Simulation summary

2H-ScCuO2 in P63/mmc, at 2.5 GPa
functional: r2SCAN
mean atomic volume: 12.6 Å^3/atom
observed: ScCuO2 (P63/mmc) at ambient pressure: volume 12.78 Å³/atom (200 K, diffraction)

Ca$_3$NF$_3$ in #11
functional: r2SCAN
mean atomic volume: 15.1 Å^3/atom